Computed values

crystal; symmetry; system; lab value; method; result
trirutile magnesium antimonate; -; -; band gap = 4.05 eV (powder, UV-vis diffuse reflectance); DFT (r2SCAN); computed least direct gap 2.06 eV
Sc4Bi3Te; Cmmm; neutral Te vacancy; -; r2SCAN+rVV10; change of the net moment by a vacancy 0.00 μB
Ta₂SnC; P6₃/mmc, No. 194; -; -; DFT (r2SCAN); bulk modulus 187 GPa
SrCaU₂O₈; P2/m, No. 10; -; -; hybrid DFT (HSE06); computed band gap 3.6 eV
Ba2Gd2Co6Si6I; I4/mmm; -; -; DFT (r2SCAN); "density 6.52 g/cm³; energy above competing phases 13 meV/atom; cohesive energy 4.85 eV/atom; states at Fermi level 0.30 per eV per atom"
YRhMoO₆; P-31c, No. 163; -; -; DFT (r2SCAN); magnetic moment 0.0 μB per atom
CaLu₂O₄; Fd-3m, No. 227; -; -; DFT (r2SCAN); magnetic moment 0.0 μB per atom
Sr₉In₂As₆Te₃; Aem2, No. 39; -; -; hybrid DFT (HSE06); "computed least direct gap 1.49 eV; computed band gap with spin-orbit coupling 1.38 eV"
Ba₅Sb₄Te₃; P-3m1, No. 164; -; -; DFT-PBEsol; "shear modulus 14 GPa; Young's modulus 38 GPa"
B₄C (boron carbide); Cm, No. 8; -; "B4C (R-3m): shear modulus = 186 GPa (300 K); B4C (rhombohedral, R-3m): Young's modulus = 448 GPa"; DFT (r2SCAN); "shear modulus 212 GPa; Young's modulus 495 GPa"
IrOsSbTeSeS; P21; (102) surface; -; r2SCAN+rVV10; surface energy 1.4 J/m²
In2TiO5; Cmcm; (110) surface; -; DFT (r2SCAN); ionization energy 6.6 eV